Computed values

Q: What does r2SCAN+rVV10 give for Hf3ScSi4 in Pm?
A: The volume per atom is 17.0 Å³ per atom.

Q: What does r²SCAN give for BiCs2O6Re in C2/c?
A: The volume per atom is 23.1 Å³ per atom.

Task: estimate the r2SCAN+rVV10 result for Ca2PI in R-3m.
Answer: volume per atom 29.2 Å³ per atom
When Ca2PI (R-3m) is measured, the volume is 29.75 Å³/atom (diffraction).

Q: What does r2SCAN+D4 give for LaScSe3 in Cmcm?
A: The volume per atom is 25.1 Å³ per atom.

Task: estimate the r²SCAN result for Ge2SiTe3 in P3m1.
Answer: volume per atom 27.1 Å³ per atom

Task: estimate the GGA-PBEsol result for Bi2CsF7 in Cmmm.
Answer: volume per atom 19.5 Å³ per atom

Q: What does r2SCAN+rVV10 give for ClCs2F3Pb in I4mm?
A: The volume per atom is 27.5 Å³ per atom.

Task: estimate the r²SCAN result for S2ScY in R-3m.
Answer: volume per atom 19.4 Å³ per atom